Simulation summary

r2SCAN predicts that ordered Mg0.25Zn0.75S (Pmm2) (ε_biax = +2% in the (001) plane) has a calculated energy gap of 2.63 eV. When Mg0.25Zn0.75S (alloy, P63mc) is measured, the band gap is 3.95 eV (film, 300 K, optical transmission).
LDA gives AuCu2Ag (P3m1) ((10-10) biaxial strain, ε_∥ = +2.4%, ε_⊥ = 0) a calculated energy gap of 0.00 eV.
LDA predicts that VTiO4 (Cmmm) (ε_biax = +1% in the (001) plane) has a calculated energy gap of 0.00 eV.
r2SCAN predicts that AgSrAs (P63/mmc) (remark: doubtful: so small a gap may close between the k-points) has a calculated energy gap of 0.07 eV.
PBE0@PBE predicts that AlB3N4 (Imm2) (0.5 GPa) has a calculated energy gap of 4.54 eV.
B3LYP predicts that antifluorite Ag2Te (Fm-3m) (remark: doubtful: the run may have ended in a false, metastable or unconverged electronic or spin state) has a calculated energy gap of 0.00 eV. In experiments on Ag2Te (P21/c), the band gap is 0.06 eV.
HSE06@PBE gives LiF (Fm-3m) (+0.5% uniaxial strain along [001]) a calculated energy gap of 11.01 eV. When unstrained LiF (Fm-3m) is measured, the band gap is 14.2 eV.
B3LYP predicts that WMoTe4 (P-6m2) (at 4.5 GPa) has a calculated energy gap of 1.36 eV.
LAK predicts that Ti2PbBaO6 (P4/mmm) has a calculated energy gap of 2.47 eV.
HSE06@PBE gives ordered Ga1.5Al0.5BN3 (Cm) a calculated energy gap of 4.12 eV.
HSE06 predicts that Ca2ZrTiO6 (Amm2) (on the lattice of Pb2ZrTiO6) has a calculated energy gap of 4.46 eV.
HSE06@PBE gives NaBiO2 (C2/m) a calculated energy gap of 2.52 eV.